Calculated properties

- CrNiAs in Pnma: r²SCAN site moments (Cr) 3.12 μB, site moments (Ni) -0.14 μB, site moments (As) -0.13 μB; vs measured: CrNiAs (P-62m): ordered moment = 1.25 μB (powder, for Cr, neutron diffraction), ordered moment = 0.15 μB (powder, for Ni, neutron diffraction)
- ZnCrN2 in Pna2_1: r²SCAN site moments (Cr) 1.70 μB